GeSiO4 (P21/c) (+2.25% uniaxial strain along [001]) was studied in DFT-PBEsol, where its calculated smallest direct gap equals 2.892 eV.
Within rSCAN, L10 PdMn (#123) (remark: not the ground state) is found to have a magnetic moment of 2.28 μB per atom.
Ni3 Pt1 Si4 (#146) (under biaxial strain of -4.5% in the (0001) plane, other dimensions fixed) was studied in DFT-PBEsol, where its calculated band gap equals 0.00 eV.
rock salt YSe (#225) (biaxial ε∥ = +1.2%, (001) plane) was studied in DFT (r2SCAN), where its volume equals 24.4 Å³ per atom. Experimentally, unstrained YSe (Fm-3m) has a volume of 23.76 Å³/atom (diffraction).